- Ga5IrNb [P4/mmm, #123]: LAK cell volume per atom 17.0 A^3/atom
- Sn3Ti2S5Se5 [Cm, #8]: r²SCAN+D3(BJ) formation enthalpy -0.85 eV per atom
- AlNi2Ba2 [Immm, #71], on the lattice of Ca2Ni2Al: LDA calculated bandgap energy 0.00 eV
- Sn3RuY3Ge2 [P-62m, #189], -1.5% uniaxial strain along [1-100]: r2SCAN a 7.428 angstrom, c 4.184 angstrom, ρ 7.050 g/cm3, nearest-neighbor distance averaged over all atoms 2.879 angstrom, shortest Y nearest-neighbour distance 2.977 angstrom, longest Y bond length in the first coordination shell 3.534 angstrom
- PbHg2ZnS4 [R3m]: PET-OMAD-S (machine-learned potential) cell volume per atom 25.5 A^3/atom
- SnAl3IrY3Ge [P-6, #174], +1.5% uniaxial strain along [11-20], other dimensions held: HSE06 calculated bandgap energy 0.00 eV
- C2N4O4Te3 [C2/c, #15], +2% uniaxial strain along [100]: HSE06+D3 calculated E_g (direct) 1.319 eV
- HfBaSe3 [Amm2, #38]: SCAN0 lowest photon energy hν with α ≥ 10 μm⁻¹ 2.568 eV, 589 nm reflectivity 26.59 %, real part of the complex refractive index at 589 nm 3.130, extinction coefficient k at 589 nm 0.000, real part of the complex refractive index at 193 nm 1.924, extinction coefficient k at 193 nm 1.657
- OsU2C2 [I4/mmm, #139], +3.6% biaxial strain in the (001) plane, other dimensions held: PBEsol DOS within ~0.2 eV of E_F 1.633 states/eV per atom, spin polarization P close to the Fermi level 28.06 %, maximum local spin moment 0.213 μB, strain energy 50.76 meV per atom, average in-plane stress (tensile positive) 14.51 GPa
- Ba2RuPbS6 [P4/mmm], at 4 GPa: PBEsol (remark: doubtful) spin polarization P close to the Fermi level -42.73 %
- AlB2-type NbB2 [P6/mmm, #191]: PBEsol Debye temperature from elastic wave velocities 883.5 K; vs measured: Debye temperature 846 K (polycrystal, calorimetric, low-temperature specific heat)
- Zn2CdMg2Se5 [I-4m2, #119], +1.2% uniaxial strain along [100]: PBEsol cell volume per atom 25.1 A^3/atom
- PbCO3 [Pmmn, #59]: MACE-MPA-0 (machine-learned potential) formation enthalpy -1.49 eV per atom; vs measured: PbCO3 (cerussite, Pnma): formation enthalpy -699.2 kJ/mol (298.15 K)
- Zn5PbTe6 [P3m1, #156]: SevenNet-0 (machine-learned potential) formation enthalpy -0.46 eV per atom
- Au3Ni4 [C2/m], spins ferromagnetic: r2SCAN a 8.189 angstrom, length of lattice vector b 3.889 angstrom, c 6.123 angstrom, ρ 14.36 g/cm3, nearest-neighbor distance averaged over all atoms 2.526 angstrom, angle β between the conventional lattice vectors a and c 101.7 degrees
- AlIn6N5Sb2 [R3m, #160]: r2SCAN formation enthalpy -0.08 eV per atom